Computed values

r2SCAN meta-GGA gives Al2CuGaIr4 (Fmm2) a density of electronic states g(E) within roughly 0.4 eV on either side of the Fermi level of 0.357 states/eV per atom and an excess enthalpy over a mechanical mixture of I4/mmm Ir4CuGa3 and I4/mmm Ir4CuAl3 of 6.049 meV/atom. DFT (PBEsol) predicts that Mn on the Rh site (Mn_Rh) in MgRhRuZr (F-43m) (1 in 8) has a density of electronic states g(E) within roughly 0.4 eV on either side of the Fermi level of 0.559 states/eV per atom, a spin polarization near the Fermi level of -9.06 %, a net spin magnetization integrated over the cell of 3.626 μB and a maximum site-projected spin moment of 3.248 μB. r2SCAN+D3(BJ) predicts that a 2D sheet of beta-indium monoselenide (P63/mmc) (1 layer) has an energy of cleavage of 0.25 J/m2. PET-OMAD-S (machine-learned potential) gives Pb4SSe3SnTe (Pm) a cell volume per atom of 28.6 A^3/atom. r2SCAN meta-GGA predicts that As on the S site (As_S) (next to 2 Ca and 4 Sn) in CaS4Sn3 (Cmmm) (1 in 16) (remark: doubtful: the cells may differ in a second way, such as a distortion that only some of them made, so their differences needn't come from the stated change) has an a of 8.360 Å and a change in average atomic volume of 1.182 %. DFT (PBEsol) predicts that Lu substituting for Ba in NiAs-type BaO (P63/mmc) (6.25% Lu) (remark: doubtful) has a net spin magnetization integrated over the cell of 0.405 μB and a maximum site-projected spin moment of 0.009 μB. DFT (PBEsol) gives Co4TaTi5 (P4/mmm) an elastic modulus C13 of 150.0 GPa, an elastic modulus C33 of 199.7 GPa, an elastic modulus C44 of 72.24 GPa, a maximum site-projected spin moment of 0.753 μB, a VRH Poisson's ratio of 0.357 and a longitudinal acoustic velocity (polycrystalline average) of 5.596 km s⁻¹. MEAM (force field) predicts that the (001) surface plane of CoPd2 (I4/mmm) (5.5 Å film) has a surface energy per unit area of 1.89 J/m2. HSE06 hybrid DFT predicts that Nb5W2 (I4/mmm) has a computed band gap of 0.00 eV. DFT (PBEsol) predicts that RuRh2NiAl4 (P4mm) (remark: without LO-TO splitting) has a highest phonon wavenumber at q = 0 (without LO–TO splitting) of 412 1/cm. HSE06 hybrid DFT predicts that Se on the Te site (Se_Te) (next to 1 Ag and 2 In) in AgIn5Te8 (P-42m) (1 in 16) has a computed width of the largest electronic gap close to E_F of 1.036 eV and a computed electronic gap between occupied and empty levels of 1.036 eV. Measurements on undoped AgIn5Te8 (P-42m) find a band gap of 1.11 eV (optical). MS-B86bl gives Hg substituting for Zn (site 2 of 5) in CaYZn10 (Pmmm) (1 in 20) a density of electronic states g(E) within roughly 0.4 eV on either side of the Fermi level of 0.311 states/eV per atom. r2SCAN+SOC gives I on the Se site (I_Se) in Hf5Se4 (I4/m) (1 in 12) (remark: doubtful: it includes the strain energy of another functional's geometry) a substitution energy E_sub of 1.85 eV. r2SCAN+D3(BJ) gives Sb on the S site (Sb_S) (site 4 of 4) in S4Ta (C2/c) (3.12% Sb) an a of 13.25 Å, a b of 10.56 Å, a c-axis length of 7.001 Å, an average distance from the dopant atom to the nearest neighboring atom of 2.466 Å and a change in average atomic volume of 1.361 %. PBEsol+DMFT gives F on the N site (F_N) in MoN2Nb (P63/mmc) (25% F) a max. long-lived d moment (PM state) of 0.129 μB and a largest unscreened (instantaneous) d-shell local moment of 1.804 μB. r2SCAN meta-GGA predicts that Au on the Si site (Au_Si) in alpha-cristobalite silica (P41212) (6.25% Au) has a net spin magnetization integrated over the cell of 1 μB and a maximum site-projected spin moment of 0.271 μB. DFT (PBEsol) predicts that AlPd2Pt (I4/mcm) (remark: without LO-TO splitting) has a highest phonon wavenumber at q = 0 (without LO–TO splitting) of 312 1/cm. DFT-LDA predicts that a neutral Ga vacancy (V_Ga) (site 4 of 7) in AlGa7P8 (R3m) (48-atom cell, from the pure elements) (remark: doubtful: it includes the strain energy of another functional's geometry) has a formation energy of 4.43 eV. r2SCAN meta-GGA gives Mn on the Ni site (Mn_Ni) in Al4Co2CuNi (P4mm) (1 in 4) (remark: doubtful) an a of 2.860 Å, a c-axis length of 11.59 Å, an average distance from the impurity site to the 8 nearest atoms of 2.472 Å and a change in average atomic volume of 0.285 %. r2SCAN meta-GGA predicts that a neutral Cu vacancy (V_Cu) (site 2 of 3) in Cu5Na8O10 (Cm) (46-atom cell, from the pure elements) has a formation energy of 1.19 eV. DFT-LDA predicts that Ga substituting for Si (site 2 of 2) in Sn3Si3N8 (C2) (1 in 6) (remark: doubtful: it includes the strain energy of another functional's geometry) has a substitution energy E_sub of 2.45 eV. r2SCAN meta-GGA gives a neutral Nb vacancy (V_Nb) in Ag2LiNbSe4 (P-42m) (32-atom cell) an average nearest-neighbor outward relaxation at the defect site of -0.566 Å and a greatest distance moved by any host atom of 0.747 Å. v2-sregTM predicts that Br6K2Ru (C2/m) has a maximum site-projected spin moment of 1.464 μB. DFT (PBEsol) gives ScZrRuIn (P4mm) a cell volume per atom of 19.0 A^3/atom.